Calculated properties

Task: estimate the r2SCAN result for Cs1 Sc12 Se15 [P-62m, No. 189].
Answer: net magnetic moment 0.0 μB/atom

Q: What does r2SCAN+U give for a (110)-oriented surface of Mn3 O8 Zn2 [P4332, No. 212]?
A: The surface energy is 0.9 J/m2.

Task: estimate the r2SCAN+rVV10 result for C13 O4 Si15 [I-4m2, No. 119].
Answer: net magnetic moment 0.0 μB/atom

Q: What does r2SCAN give for 9R-Si [R-3m]?
A: The net magnetic moment is 0.0 μB/atom.

Q: What does r2SCAN+rVV10 give for Cl1 Ge2 S1 Y2 [P4/nmm, No. 129]?
A: The shear modulus is 57 GPa and the Young's modulus is 138 GPa.

Task: estimate the r2SCAN result for the (110) surface of Co7Ge [C2/m].
Answer: surface energy 2.1 J/m2

Task: estimate the r2SCAN+U result for Cu1 Mo11 O48 Ta12 [Cmmm, No. 65].
Answer: volume 12 Å³/atom

Task: estimate the r2SCAN+rVV10 result for B2 O6 Pd1 Zn1 [R-3, No. 148].
Answer: shear modulus 84 GPa and Young's modulus 217 GPa

Q: What does r2SCAN give for Cu6 La7 O21 Rh1 [R-3, No. 148]?
A: The energy above competing phases is 7 meV/atom and the states at Fermi level is 0.07 per eV per atom.

Q: What does r2SCAN give for Mg1 O3 Zr1 [R-3, No. 148]?
A: The volume is 12 Å³/atom.

Q: What does r2SCAN+U+rVV10 give for La3TiO6 [Cmc21]?
A: The density is 5.83 g/cm³ and the energy above competing phases is 93 meV/atom.

Q: What does r2SCAN give for the (0001) surface of K4Li3Tl2Ga3F18 [R-3m]?
A: The surface energy is 0.4 J/m2.

Task: estimate the HSE06 result for Ba4SrAu2O8 [I4/mmm].
Answer: computed least direct gap 2.79 eV and computed band gap with spin-orbit coupling 2.83 eV

Task: estimate the r2SCAN result for a neutral missing sulfur atom in As2 Ca9 S6 [P-31m, No. 162].
Answer: change of the net moment by a vacancy 0.00 μB

Task: estimate the HSE06+D3 result for S1 Te2 Y2 [R-3m, No. 166].
Answer: volume 28 Å³/atom

Task: estimate the r2SCAN result for Au3Cd5 [I4/mcm].
Answer: volume 20 Å³/atom
Experiment gives it a volume of 19.25 Å³/atom (diffraction).

Task: estimate the r2SCAN+D4 result for Al2 Ga1 Te3 [Cmc21, No. 36].
Answer: volume 32 Å³/atom

Task: estimate the r2SCAN result for Zr6Hg6C5 [P-6m2].
Answer: density 10.00 g/cm³, energy above competing phases 6 meV/atom, cohesive energy 5.05 eV/atom and states at Fermi level 0.16 per eV per atom

Task: estimate the r2SCAN result for Ra2BaLaPd4 [P21/m].
Answer: bulk modulus 32 GPa

Task: estimate the r2SCAN result for the (10-14) surface of HfZrSe3S [P3m1].
Answer: surface energy 0.4 J/m2

Task: estimate the r2SCAN+D4 result for F31 Ge16 H1 [P1, No. 1].
Answer: formation energy -2.1 eV/atom

Q: What does r2SCAN give for GdZr6TaO16 [P1]?
A: The bulk modulus is 159 GPa.

Task: estimate the r2SCAN result for Pt21 Ru3 Tm8 [Fm-3m, No. 225] (remark: 4f moments left out; the magnetic order is undecided).
Answer: largest atomic moment 0.39 μB, magnetisation 0.03 T, size of the spin polarisation at Fermi level 2 % and lead of parallel spins over the best other order 0.0 meV per magnetic atom

Q: What does r2SCAN give for AgHgVO4 [Pnma]?
A: The density is 7.05 g/cm³, the energy above competing phases is 18 meV/atom and the cohesive energy is 4.20 eV/atom.